At the AM05 level, NaLaO2 (sodium lanthanum oxide) (R-3m, #166) shows a calculated band gap of 4.0 eV.
At the revPBE level, wurtzite GaAs (P63mc) (remark: doubtful: the gap is so narrow that the bands may be crossed or inverted) shows a calculated band gap of 0.1 eV. Measurements on GaAs (F-43m) find a band gap of 1.4 eV (300 K).
At the GW (G₀W₀@PBE) level, Al2GaPAs2 (P3m1, #156) (under biaxial strain of -3.6% in the (0001) plane) shows a calculated band gap of 1.4 eV.
At the PW91 level, chalcopyrite GaCuSe2 shows a calculated band gap of 0.0 eV. As measured, GaCuSe2 (I-42d) has a band gap of 1.71 eV (chalcopyrite).
At the r²SCAN level, Be3ZnO4 (beryllium zinc oxide) (Amm2, #38) (under +3.6% shear between [001] and [010]) shows a calculated band gap of 4.2 eV.
According to PBE, YAlO3 (yttrium aluminum oxide) (R-3c, #167) has a calculated band gap of 5.1 eV.
According to PBEsol, c-BP has a calculated band gap of 1.1 eV. Experimentally, BP (F-43m) has a band gap of 2.1 eV.
According to PBE, TiTaNbO6 (C2/m) has a calculated band gap of 0.0 eV.
According to HSE06, MgGeN2 (P3m1, #156) (+1.6% strain along the [0001] axis, no transverse cell relaxation) has a calculated band gap of 1.2 eV. In the lab, MgGeN2 (Pna21) shows a band gap of 4.28 eV (film, optical transmittance).
At the PBEsol+D3(BJ) level, Li2AuGa intermetallic (F-43m, #216) shows a calculated band gap of 0.0 eV.
According to HSEsol, NbZrO4 (Pc) has a calculated band gap of 0.0 eV.
At the r²SCAN+D3(BJ) level, CdSnAs2 (cadmium tin arsenide) (R-3m, #166) shows a calculated band gap of 0.0 eV. Measurements on CdSnAs2 (chalcopyrite, I-42d) find a band gap of 0.26 eV (0 K).